Simulation summary

HSE06 gives Tl₃AsSe₄ [Pnma] a computed least direct gap of 1.63 eV.
HSE06 gives CuZn₂AlTe₄ [I4̄2m] a computed least direct gap of 2.15 eV, a computed band gap with spin-orbit coupling of 1.91 eV, a density of 5.36 g/cm³ and an energy above competing phases of 1 meV/atom.
HSE06 gives HfO₂ [Pbcn] a computed least direct gap of 6.47 eV. Experiment gives HfO2 (monoclinic, P21/c) a smallest direct gap of 5.61 eV (powder, 300 K, diffuse reflectance).
HSE06 predicts that CuMg₂V₂O₈ [P2₁/c] has a computed least direct gap of 3.78 eV.
r2SCAN gives CeHf₃O₈ [P1] a computed least direct gap of 2.26 eV.
HSE06 predicts that CaBiSe2Br [C2/m] has a computed least direct gap of 2.54 eV.
HSE06 gives MgCdZn2Te4 [I-4] a computed least direct gap of 2.31 eV.
PBE0 predicts that La₃YO₆ [R3̄] has a computed least direct gap of 6.11 eV, a computed band gap with spin-orbit coupling of 6.09 eV, a density of 5.75 g/cm³ and an energy above competing phases of 2 meV/atom.
HSE06 predicts that AgCuCdSnSe4 [I-4] has a computed least direct gap of 0.74 eV.
HSE06 predicts that K₄BeAs₂ [R3̄m] has a computed least direct gap of 1.57 eV.
HSE06 gives CaUO₄ [R3̄m] a computed least direct gap of 4.22 eV, a density of 7.52 g/cm³ and an energy above competing phases of -69 meV/atom. As measured, CaUO4 (R-3m) has a density of 7.45 g/cm³.
HSE06 gives Zn(N₃)₂ [P2₁/c] a computed least direct gap of 5.29 eV.
r2SCAN+rVV10 gives SrGe₂O₃ [Cmcm] a computed least direct gap of 2.79 eV.
HSE06 predicts that barium tetragermanate-type BaSi₄O₉ [P321] has a computed least direct gap of 6.45 eV.
HSE06 predicts that Ag₂SnSeS₂ [Cc] has a computed least direct gap of 0.99 eV, a density of 5.10 g/cm³ and an energy above competing phases of -5 meV/atom.
r2SCANh gives Bi12TiO20 [I23] a computed least direct gap of 3.98 eV, a computed band gap with spin-orbit coupling of 3.26 eV, a density of 9.01 g/cm³ and an energy above competing phases of -7 meV/atom. As measured, it has a band gap of 3.1 eV (optical absorption edge) and a density of 9.1 g/cm³ (sillenite, single crystal, pycnometry).
HSE06 predicts that AgCuIn₂Se₄ [I4̄] has a computed least direct gap of 0.82 eV. Measurements on AgCuIn2Se4 (alloy, I-42d) find a band gap of 1.09 eV (film, 300 K, optical transmission).
r2SCAN gives Ag2CdSiTe4 [I-42m] a computed least direct gap of 0.65 eV.
HSE06 gives Mg3BN3 [P63/mmc] a computed least direct gap of 2.53 eV.
HSE06 predicts that MgHg₃S₄ [P4̄3m] has a computed least direct gap of 1.37 eV.
HSE06 predicts that GaTiOF₅ [P1] has a computed least direct gap of 5.99 eV.
r2SCANh predicts that Ag2InGaO4 [C2/m] has a computed least direct gap of 2.08 eV, a computed band gap with spin-orbit coupling of 1.62 eV, a density of 7.28 g/cm³ and an energy above competing phases of 29 meV/atom.
HSE06 gives MgScAlO₄ [R3m] a computed least direct gap of 6.11 eV.
HSE06 predicts that Pb₂WO₅ [C2/m] has a computed least direct gap of 4.41 eV, a density of 7.70 g/cm³ and an energy above competing phases of -7 meV/atom. In the lab, Pb2WO5 (C2/c) shows a band gap of 3.4 eV (powder, UV/Vis reflectance edge).